{"compound": "TiSiO4", "space_group": "I-4", "method": "hybrid DFT (HSE06)", "volume [Å3/atom]": 20.3}
{"compound": "InIBr2", "space_group": "Cm", "method": "MACE-MPA-0+D3(BJ) (machine-learned potential)", "incompressibility [GPa]": 10}
{"compound": "K2BaCdBiSb", "space_group": "No. 24", "method": "DFT-PBEsol", "formation energy [eV per atom]": -0.51}
{"compound": "titanium palladium antimonide (TiPd2Sb)", "space_group": "No. 123", "method": "DFT (LDA)", "volume [Å3/atom]": 16.0}
{"compound": "cadmium mercury sulfide (CdHg6S7)", "space_group": "No. 160", "method": "DFT-PBEsol", "wavenumber of the lowest-lying optical phonon at the Brillouin zone centre (negative if imaginary) [cm-1]": 15.86}
{"compound": "barium palladium gallium silicide (BaPdGaSi2)", "space_group": "No. 107", "method": "hybrid DFT (HSE06)", "formation energy [eV per atom]": -0.54}
{"compound": "FrScO2", "space_group": "I-42d", "method": "DFT-PBEsol", "hole conductivity effective mass (directional harmonic mean) [m_e]": 1.588, "Voigt–Reuss–Hill shear modulus [GPa]": 14.50, "polycrystalline Young's modulus (Hill) [GPa]": 39.75, "C11 [GPa]": 93.36, "C12 [GPa]": 28.72}
{"compound": "Zr2NbMo3", "space_group": "R-3m", "method": "DFT (r2SCAN)", "D(E) averaged from about 0.2 eV below to about 0.2 eV above EF [states/eV per atom]": 0.618, "unscreened plasma energy averaged over polarisation directions [eV]": 4.725, "unscreened plasma energy in the basal plane [eV]": 4.876, "Drude plasma frequency for light polarized along c [eV]": 4.408, "product of resistivity and electron mean free path, averaged over directions [10⁻¹⁶ Ω m²]": 12.57, "resistivity–mean free path product in the basal plane [10⁻¹⁶ Ω m²]": 11.92}
{"compound": "AgTlGeF6", "space_group": "No. 149", "system": "(0001)-plane biaxial strain: -3%", "method": "DFT (LDA)", "computed band gap [eV]": 2.73}
{"compound": "Nb-Pd-Pt compound Nb2PdPt5", "space_group": "No. 21", "method": "PET-MAD-S 1.6 (machine-learned potential)", "incompressibility [GPa]": 209}
{"compound": "Mo2O2IBr3", "space_group": "No. 1", "method": "optB88-vdW", "remark": "doubtful", "D(E) averaged from about 0.2 eV below to about 0.2 eV above EF [states/eV per atom]": 0.480, "largest local spin magnetic moment μ_spin [μ_B]": 0.905}
{"compound": "Y3GaN", "space_group": "Pm-3m", "method": "DFT-PBEsol", "unscreened plasma energy averaged over polarisation directions [eV]": 3.259, "product of resistivity and electron mean free path, averaged over directions [10⁻¹⁶ Ω m²]": 22.36, "νH": 0.204, "longitudinal sound velocity vl (polycrystalline) [km/s]": 5.828, "speed of sound (shear waves, polycrystal) [km/s]": 3.553, "θD from the mean sound velocity [K]": 425.7}
{"compound": "ordered Mg0.5Zn0.5Se", "space_group": "No. 160", "method": "DFT-PBEsol", "C13 [GPa]": 35.96, "C33 [GPa]": 97.32, "C44 [GPa]": 15.81, "νH": 0.340, "longitudinal sound velocity vl (polycrystalline) [km/s]": 4.387, "speed of sound (shear waves, polycrystal) [km/s]": 2.158}
{"compound": "silver(I) phosphate (Ag3PO4)", "space_group": "No. 121", "method": "hybrid DFT (HSE06)", "wavenumber of the lowest-lying optical phonon at the Brillouin zone centre (negative if imaginary) [cm-1]": 24.69}
{"compound": "Cd2Zn5S4Se3", "space_group": "No. 160", "method": "DFT-PBEsol", "remark": "doubtful", "relative permittivity εr (electronic contribution, averaged over directions)": 6.831, "isotropic average of the lattice thermal conductivity tensor at 300 K [W m⁻¹ K⁻¹]": 4.658, "κph(300 K) perpendicular to the c axis [W m⁻¹ K⁻¹]": 5.393, "c-axis phonon thermal conductivity κph at T = 300 K [W m⁻¹ K⁻¹]": 3.188, "direction-averaged lattice contribution to the thermal conductivity at 300 K with every element isotopically pure [W m⁻¹ K⁻¹]": 4.788, "n∞ (orientational average)": 2.614}
{"compound": "Sc2InAlN4", "space_group": "R3m", "method": "DFT-PBEsol", "formation energy [eV per atom]": -1.28}
{"compound": "TiSi3C4", "space_group": "No. 25", "system": "(001)-plane biaxial strain: +1%", "method": "DFT-PBEsol", "wavenumber of the lowest-lying optical phonon at the Brillouin zone centre (negative if imaginary) [cm-1]": 195.4, "relative permittivity εr (electronic contribution, averaged over directions)": 10.30, "n∞ (orientational average)": 3.210}
{"compound": "bismuth gallium oxide (BiGaO3)", "space_group": "No. 148", "method": "DD-r2SCANH", "computed band gap [eV]": 4.97}
{"compound": "ZrMgSi", "space_group": "P-6m2", "method": "AM05", "remark": "doubtful: it relaxed to a cell whose proportions differ from the given one's by over 8%", "volume [Å3/atom]": 18.0}
{"compound": "rubidium thallium indium chloride (RbTlIn2Cl4)", "space_group": "No. 10", "system": "(010)-plane biaxial strain: +1.2%", "method": "DFT (r2SCAN)", "maximum first-shell In–neighbour separation r_max [angstrom]": 3.262, "strain component in the direction normal to (010) [%]": -1.384}
{"compound": "cesium sodium selenide (CsNaSe)", "space_group": "No. 131", "method": "DFT-PBEsol", "wavenumber of the lowest-lying optical phonon at the Brillouin zone centre (negative if imaginary) [cm-1]": -66.68}
{"compound": "wurtzite indium(III) phosphide", "space_group": "No. 186", "system": "(11-20)-plane biaxial strain: -2.4%", "method": "DFT (r2SCAN)", "strain component in the direction normal to (11-20) [%]": 1.938}
{"compound": "lanthanum gold sulfide (La3AuS6)", "space_group": "No. 2", "system": "(001)-plane biaxial strain: -1.2%", "method": "DFT (r2SCAN)", "wavenumber of the lowest-lying optical phonon at the Brillouin zone centre (negative if imaginary) [cm-1]": 34.86}
{"compound": "PtGe", "space_group": "R-3m", "method": "DFT-PBEsol", "formation energy [eV per atom]": -0.40, "observed": "PtGe (Pnma): formation enthalpy -90.79 kJ/mol (direct synthesis calorimetry)"}
{"compound": "ilmenite nickel titanium oxide", "system": "under uniaxial strain of -0.5% in the [0001] direction", "method": "SevenNet-l3i5 (machine-learned potential)", "remark": "not the ground state", "energy relative to the unstrained structure [meV/atom]": 0.143, "tension-positive uniaxial stress [GPa]": -0.889}
{"compound": "Au2AgSn", "space_group": "Pm", "method": "MACE-MPA-0 (machine-learned potential)", "remark": "doubtful", "formation energy [eV per atom]": -0.07}
{"compound": "strontium gallium selenide (Sr3Ga2Se6)", "space_group": "No. 139", "method": "DFT (r2SCAN)", "mass density [g cm⁻³]": 4.793, "mean nearest-neighbour distance [angstrom]": 2.645, "cell parameter a [angstrom]": 4.899, "cell parameter along the c axis [angstrom]": 25.30, "Se-site bond distance averaged over the first neighbor shell [angstrom]": 2.519}
{"compound": "calcium gold nitride (Ca2AuN)", "space_group": "No. 160", "method": "PET-MAD-S 1.6 (machine-learned potential)", "volume [Å3/atom]": 20.1, "observed": "Ca2AuN (Cmcm): volume 19.89 Å³/atom (diffraction)"}
{"compound": "Ru-Co-Ag compound Ru2Co3Ag", "space_group": "No. 123", "method": "r2SCAN-L", "remark": "doubtful", "D(E) averaged from about 0.2 eV below to about 0.2 eV above EF [states/eV per atom]": 1.279}
{"compound": "titanium rhenium silicide (TiReSi)", "space_group": "No. 189", "method": "DFT (r2SCAN)", "volume [Å3/atom]": 14.3}
{"compound": "cubic spinel MgV2O4", "method": "PBEsol+DMFT", "remark": "not the ground state", "maximum long-time d-shell magnetic moment in the paramagnetic phase [μ_B]": 1.914, "maximum instantaneous local moment of a d shell [μ_B]": 2.134}
{"compound": "Pd-In compound PdIn", "space_group": "No. 221", "method": "hybrid DFT (HSE06)", "volume [Å3/atom]": 17.5}